First-principles data

Calculations on zincblende indium phosphide [F-43m] with PBE yield a shear modulus (Hill average) of 30.98 GPa, a Young's modulus (Hill average) of 79.14 GPa, an elastic constant C11 of 86.47 GPa, an elastic constant C12 of 45.62 GPa and an elastic constant C44 of 40.96 GPa. When it is measured, the shear modulus is 34.3 GPa (isotropic average of measured elastic constants), the Young's modulus is 92 GPa (zincblende, single crystal, 300 K, any direction within (111) plane, derived from measured elastic constants, ultrasound velocity), the C11 is 102.2 GPa (single crystal, 298 K), the C12 is 57.6 GPa (cubic ZnS structure) and the C44 is 46 GPa.
With PET-OMAD-S (machine-learned potential), we obtain for monoclinic Ti2Nb2MoN5 [Cm] a volume of 9.9 Å³/atom.